Computed values

We ran DFT-PBEsol on rhombohedral GaAl3As3P (R3m) and found that its V/N is 22.2 Å^3/atom.

When KLiTa2O6 (R32) (at 2 GPa) is calculated with DFT-PBEsol, the V/N is 11.8 Å^3/atom.

We ran DFT-r2SCAN on InAlAsSb (P3m1) and found that its V/N is 28.8 Å^3/atom.

We ran DFT-PBE on Sr2HfZrO6 (P4/mcc) (+0.75% biaxial strain in the (001) plane) and found that its V/N is 14.2 Å^3/atom.

When beta-Si3N4 (-1% biaxial strain parallel to (0001)) is calculated with PBEsol+D3(BJ), the V/N is 10.3 Å^3/atom. When unstrained Si3N4 (P63/m) is measured, the volume is 10.39 Å³/atom (200 K, diffraction).

We ran PET-OMat-S (machine-learned potential) on tetragonal BaHfSb2 (I4/mmm) and found that its V/N is 32.3 Å^3/atom.

When GeSi5 (P3m1) is calculated with DFT-PBE, the V/N is 20.9 Å^3/atom.

We ran DFT-PBE on trigonal Te2MoO9 (P-3m1) and found that its V/N is 13.8 Å^3/atom.

When SrCaRu2O6 (P4/mmm) is calculated with MACE-MPA-0 (machine-learned potential), the V/N is 12.4 Å^3/atom.

When orthorhombic ZnSiN2 (Pna21) (-2% biaxial strain parallel to (010)) is calculated with DFT-PBE, the V/N is 10.3 Å^3/atom.

We ran PET-OMat-S (machine-learned potential) on trigonal MgZnO2 (P3m1) (-0.5% biaxial strain parallel to (0001)) and found that its V/N is 12.3 Å^3/atom.

We ran r²SCAN+D3(BJ) on monoclinic MoSeS (C2/m) (+2% biaxial strain parallel to (100)) and found that its V/N is 19.9 Å^3/atom.

We ran DFT-PBE on alpha-quartz SiO2 (P3121) (+1% biaxial strain in the (0001) plane) and found that its V/N is 13.7 Å^3/atom. Experimentally, unstrained SiO2 (P3121) has a volume of 12.58 Å³/atom (diffraction).

We ran Stillinger-Weber (force field) on zinc-blende ZnS (F-43m) and found that its V/N is 19.7 Å^3/atom. Experimentally, it has a volume of 19.78 Å³/atom (diffraction).

When PtAu (P-6m2) (+1.5% biaxial strain in the (0001) plane) is calculated with revPBE, the V/N is 17.4 Å^3/atom.

We ran DFT-PBE on triclinic GeSiN2O (P1) (P1-ordered, unlike-pair fraction 62%) and found that its V/N is 13.2 Å^3/atom.